First-principles data

| crystal | space group | measured | method | energy of formation [eV/atom] |
|---|---|---|---|---|
| alpha-HoSF | - | - | r²SCAN | -3.36 |
| TlPb2O2Br | P21/m | - | HSE06+D3 | -0.94 |
| tetragonal BaIr2B2 | I4/mmm | - | r²SCAN+rVV10 | -0.58 |
| monoclinic ordered FeAs0.5P0.5 | P2_1/c | - | r²SCAN | -0.26 |
| cubic MoGa4 | Im-3m | - | r²SCAN | -0.17 |
| cubic BaAl2 | Fd-3m | - | r²SCAN | -0.24 |
| rhombohedral BaCd2TeO6 | R3 | - | r²SCAN+rVV10 | -1.74 |
| LiSc2Po2Te2 | R-3m | - | r²SCAN+rVV10 | -1.09 |
| tetragonal La2RuTl | P4/mmm | - | r²SCAN+rVV10 | -0.34 |
| orthorhombic Li2PdO2 | Immm | - | r²SCAN | -1.50 |
| tetragonal KAuS2 | P4/mbm | - | r²SCAN+rVV10 | -0.69 |
| hexagonal DyPtAs | P6_3/mmc | - | r²SCAN | -1.40 |
| orthorhombic NaScHfO4 | Pmc2_1 | - | r²SCAN | -3.40 |
| monoclinic ZnNiSb2F16 | P2_1/c | - | r²SCAN+rVV10 | -2.29 |
| tetragonal CaPdSi3 | I4mm | - | r²SCAN | -0.52 |
| rhombohedral ThHCl | R-3m | - | r²SCAN+rVV10 | -1.33 |
| gamma-TiCu | P4/nmm | formation enthalpy = -22.25 kJ/mol (calorimetry) | GGA-PBE | -0.15 |
| RaNi2Si2 | Cmcm | - | r²SCAN+rVV10 | -0.52 |
| monoclinic ZnCr2O7 | C2 | - | r²SCAN+U | -1.62 |
| tetragonal CdZnSiS4 | I-4 | - | GGA-PBEsol | -0.70 |
| Nd2MgTiO6 | P21/m | - | r²SCAN | -3.50 |
| LaNCl | C2/m | - | r²SCAN+rVV10 | -1.98 |
| CuNbF6 | P-31c | - | r²SCAN | -2.82 |
| Pt5Cu3Zn2 | R-3m | - | r²SCAN | -0.37 |